Calculations on EuC2 (I4/mmm) (+3% biaxial strain in the (001) plane, other dimensions held) with PET-OMat-S (machine-learned potential) yield a total energy per atom referenced to zero strain of 13.13 meV/atom and a half-trace of the in-plane stress tensor (compression negative) of 3.868 GPa.
Calculations on Sc3AsS2Se4 (Cm) (+1.5% uniaxial strain along [010]) with HSE06+D3(BJ) yield a calculated electronic band gap of 1.37 eV.
With N12, we obtain for Na4SeS (P4/mmm) a calculated electronic band gap of 2.28 eV.
With EV93, we obtain for ZnRb2O2 (I4/mmm) an average electronic part of the relative permittivity of 2.751 and a static refractive index n(0) averaged over directions of 1.659.
With HSE06+D3(BJ), we obtain for GaTe (R-3m) a volume of 28.9 A^3/atom. In the lab, GaTe (C2/m) shows a volume of 29.94 Å³/atom (diffraction).
With GFN1-xTB (tight binding), we obtain for GeBi2Te4 (R-3m) (remark: without LO-TO splitting) a highest optical phonon frequency at Γ of 181 cm-1. When it is measured, the highest zone-centre phonon is 159.8 cm⁻¹ (single crystal, 4 K, Raman scattering).
With PET-OMat-S (machine-learned potential), we obtain for NiFe2Mn (I4/mmm) (+2% biaxial strain in the (001) plane) a min. optical phonon freq. at Γ (imag. as negative) of 194.9 cm-1.
With GFN1-xTB (tight binding), we obtain for ordered Ge0.25Si0.75 (R-3) (+0.5% uniaxial strain along [0001]) a density of states within about 0.2 eV of the Fermi energy of 0.139 states/eV per atom, a total energy per atom referenced to zero strain of 0.177 meV/atom and an applied uniaxial stress (σ > 0 for tension) of 0.580 GPa.
Calculations on GaV2C (R-3m) with r2SCAN yield an ab-plane electron-phonon resistivity at 300 K of 24.85 micro-ohm cm, a 300 K lattice-scattering resistivity along c of 24.63 micro-ohm cm, a λe-ph of 0.405 and a mean free path of electrons at 300 K of 5.274 nm.
With AM05, we obtain for IrHf (P4/mmm) a heat of formation of -0.88 eV/atom. Experiment gives IrHf (phase not stated) a formation enthalpy of -1.016 eV/atom (crystal structure not reported).
With PET-OMAD-S (machine-learned potential), we obtain for SnGaZn4Y6 (C2/m) a modulus of rigidity (Hill average) of 31.58 GPa, a polycrystalline Young's modulus (Hill) of 81.07 GPa, a Hill-averaged Poisson ratio of 0.283, a vL (polycrystal) of 4.153 km/s, a shear sound speed (polycrystalline) of 2.283 km/s and a Debye temperature derived from elastic moduli of 268.5 K.
Calculations on SnO2 (Pnma) with PBEsol yield a low-frequency dielectric constant of 9.6. Experimentally, SnO2 (cassiterite, P42/mnm) has a static permittivity of 14 (natural mineral, dielectric-liquid separation method).
With PET-OMAD-S (machine-learned potential), we obtain for Pb2Ge2PAs3 (C2) (remark: without LO-TO splitting) a highest optical phonon frequency at Γ of 355 cm-1.
Calculations on NbAu2 (P6/mmm) (at 4 GPa) with PET-OMAD-S (machine-learned potential) (remark: without LO-TO splitting) yield a highest optical phonon frequency at Γ of 185 cm-1.
Calculations on Sr2NH (P-3m1) (on the lattice of Ba2NH) with HISS+SOC yield a min. optical phonon freq. at Γ (imag. as negative) of -179.6 cm-1.
Calculations on CuHfSc2 (P4/mmm) with HSE06 yield a heat of formation of -0.09 eV/atom.
With PBEsol, we obtain for Al5P2As2Sb (R3m) a min. optical phonon freq. at Γ (imag. as negative) of 43.76 cm-1.
With HSE06+D3(BJ), we obtain for Mo3SnS7Te (P3m1) a calculated electronic band gap of 0.00 eV.
Calculations on TiHf2Se3S3 (P1) (at 4.5 GPa) with r2SCAN+D3(BJ) (remark: without LO-TO splitting) yield a highest optical phonon frequency at Γ of 339 cm-1.
With revTPSS, we obtain for MgCd3Te4 (R3m) (remark: doubtful: it includes the strain energy of another functional's geometry) a heat of formation of -0.49 eV/atom.
With SCAN, we obtain for BeK2RbCsAs2 (R3m) a volume of 37.8 A^3/atom.
With PBEsol, we obtain for Sc2Co (I4/mcm) a heat of formation of -0.26 eV/atom. In the lab, Sc2Co (I4/mcm) shows a formation enthalpy of -80.09 kJ/mol (powder, direct synthesis calorimetry).
With HSE06, we obtain for Rh2YB2C (Fmmm) a density of states within about 0.4 eV of the Fermi energy of 0.227 states/eV per atom.
Calculations on In3GaSe3S (R3m) (at 3 GPa) with HSE06+D3(BJ) yield a volume of 24.5 A^3/atom.